Calculated properties

Al2BP3 (I-4m2) by HSE06 -> theoretical band gap 1.67 eV
Ti-Re-Pd compound Ti3RePd2 (P4/mmm) by HISS -> volume 15.4 Å³ per atom
InAl2PAs2 (Immm) by PET-OMAD-S (machine-learned potential) -> volume 18.7 Å³ per atom
Fr3LuF6 (I4/m) by HSE12s -> theoretical smallest direct gap 7.879 eV
phase III potassium nitrate by rMS-RPBEl -> theoretical smallest direct gap 3.437 eV
PbZnBr2I2 (C2/m) by rVV10 -> hole mass (harmonic mean over directions) 0.623 m_e, shear modulus (Hill average) 7.97 GPa, Young's modulus (Hill average) 21.19 GPa, Poisson's ratio (Hill average) 0.328
indium aluminum tungsten oxide (InAlWO6) (P-31c), under biaxial strain of +2% in the (0001) plane by SCAN+rVV10 -> volume 11.1 Å³ per atom
monteponite (cadmium oxide) by HSE12 -> theoretical smallest direct gap 2.702 eV [measured: smallest direct gap = 2.28 eV (100 K, thermoreflectance)]